formula  space group  system  measured  theory  bulk modulus B [GPa]
VNbMgO6  Cm  -  -  PET-OMat-S (machine-learned potential)  91
GaCd2NaO4  I-42m  -  -  MACE-MPA-0 (machine-learned potential)  78
Ti2LaBaC5  P4/mmm  -  -  SevenNet-l3i5 (machine-learned potential)  148
Zr2BiKO6  R3  -  -  MACE-MPA-0 (machine-learned potential)  95
Zr2IrCo  R-3m  -  -  r2SCAN meta-GGA  170
PtAg5  C2/m  -  -  EAM (force field)  115
TaB  Fm-3m  on the lattice of TaC  unstrained TaB (Cmcm): bulk modulus = 302 GPa (compression measurement)  AM05  369
TiSe (titanium monoselenide)  P-6m2  with the lattice vectors of ZrSe  -  PET-OMat-S (machine-learned potential)  55
Li2MoF6 (lithium hexafluoromolybdate(IV))  P312  -  -  MACE-MPA-0 (machine-learned potential)  30
Al4InNP4  R3m  -  -  PET-OMat-S (machine-learned potential)  82
Bi2Sn3Se6  P-31m  -  -  MACE-MPA-0 (machine-learned potential)  36
ordered Mg0.25Hg0.75S0.625Se0.375  P3m1  -  -  PET-OMat-S (machine-learned potential)  47
Pt4MoTa  Pmmm  -  -  MACE-MPA-0 (machine-learned potential)  265
BeCaO2  I-42d  -  -  DFT (PBEsol)  133
Pt5V3  Cmmm  -  -  SevenNet-0 (machine-learned potential)  246
Au3Ag2MgCa  C2  -  -  MACE-MPA-0 (machine-learned potential)  74